Simulation summary

Calculations on AlTaO4 [Pbcn] (+1% biaxial strain in the (010) plane, other dimensions held) with PBEsol yield an energy relative to the unstrained structure of 3.248 meV per atom and a mean in-plane stress (negative in compression) of 5.601 GPa. With r2SCAN, we obtain for PtNiGeSi [P2_1/m, #11] (+1.5% [010] uniaxial strain) a mean atomic volume of 14.3 Å3/atom. With HSE03, we obtain for a 2D form of ZrPtSe4 an electron affinity of 4.87 eV. Calculations on rock-salt PbSe ((111)-plane biaxial strain: -1%) with LDA yield a mean atomic volume of 27.2 Å3/atom. When unstrained PbSe (Fm-3m) is measured, the volume is 28.45 Å³/atom (120 K, diffraction). With PBEsol, we obtain for Si5C3Ge2 [R3m, #160] a cell length a of 3.245 Å, a lattice constant c of 44.48 Å, a mass density of 3.950 g cm⁻³, an average nearest-neighbor distance of 1.991 Å, a minimum distance from Ge to its nearest neighbors of 2.302 Å and a d_max from Ge to its first coordination shell of 2.402 Å. With PBE, we obtain for HfNb2CN2 [P3m1] (+2% biaxial strain in the (11-20) plane, other dimensions held) an electronic DOS in a window of about ±0.2 eV centered on the Fermi energy of 0.448 states/eV per atom. With PBEsol, we obtain for HfO2 [C2/m, #12] (remark: doubtful: it includes the strain energy of another functional's geometry) an E_form of -3.46 eV atom⁻¹. Experiment gives HfO2 (phase not stated) a formation enthalpy of -271.1 kcal/mol, or -3.919 eV/atom (298 K). With r2SCAN, we obtain for CoNiPAs [Pmm2, #25] (at p = 8 GPa) a calculated energy gap of 0.00 eV. With r2SCAN, we obtain for ordered W0.5Mo0.5O3 [P4/mmm, #123] (P4/mmm chemical order, 33% hetero-pairs) a mass density of 5.682 g cm⁻³ and an average nearest-neighbor distance of 1.899 Å. Calculations on InGaPAs [P3m1] with PBE yield a bulk modulus K of 58 GPa. With PET-OMAD-S (machine-learned potential), we obtain for a 2D form of BiSbTe3 (strained +1.5% along both in-plane axes) an energy relative to the unstrained structure of 2.560 meV per atom and a mean in-plane 2D stress (positive = tensile) of 0.838 N/m. Calculations on W3MoO12 [P4mm] (at 4 GPa) with PBEsol (remark: doubtful) yield a hole effective mass (harmonic mean over directions) of 1.619 m_0. Calculations on Ti5Nb2N7 [C2/m, #12] ((010)-plane biaxial strain: +2.25%, cell clamped out of plane) with PBE yield a calculated energy gap of 0.00 eV. With RPBE, we obtain for SnV2CGe2 [P3m1, #156] a calculated energy gap of 0.00 eV. With PBE, we obtain for otavite (CdCO3) [R-3c, #167] a mass density of 4.745 g cm⁻³, an average nearest-neighbor distance of 1.507 Å, a cell length a of 5.013 Å, a lattice constant c of 16.63 Å and a mean Cd-site bond distance (CN = 6) of 2.339 Å. Measurements on it find a density of 4.96 g/cm³ and a = 4.923, c = 16.287 Å (calcite type). Calculations on ZnGeCS [Pmm2] with PBE yield an E_form of 0.13 eV atom⁻¹.